DFT results

Compound	Symmetry	Case	Method	Calculated electronic band gap [eV]	lab value
Be2GeP3SbSi	P1	-	r²SCANh	1.11	-
Al4As3Ga2Sb3	Pmm2	-	DD-RSH-CAM	1.28	-
Cd4SSe2Te	I-42m	at the lattice parameters of Hg4SSe2Te	WC	0.43	-
CsFH	C2/m	at 1.5 GPa	r2SCAN meta-GGA	6.14	-
Al5Ge3	P1	-	DFT-LDA	0.00	-
Mg2Pb3S5	R-3m	-	HSE06 hybrid DFT	0.74	-
PdRh3Y4	P4/mmm	-	PBEsol+SOC	0.00	-
BaO12Sr3Ti4	P4/mmm	-	WC	1.81	Ba0.25Sr0.75TiO3 (alloy, Pm-3m): band gap = 3.4 eV (film, UV-vis spectrophotometry)
Ru4Ti3Zr	Pmmm	-	r2SCAN meta-GGA	0.00	-
cubic SnTe	-	under uniaxial strain of -0.75% in the [001] direction	HISS	0.33	unstrained SnTe (Fm-3m): band gap = 0.2 eV
zinc-blende CdS	-	-	HSE06 hybrid DFT	1.90	band gap = 2.42 eV (sphalerite, 298 K)
MgTe	R-3m	-	r²SCAN+D4	2.59	MgTe (phase not stated): band gap = 3.49 eV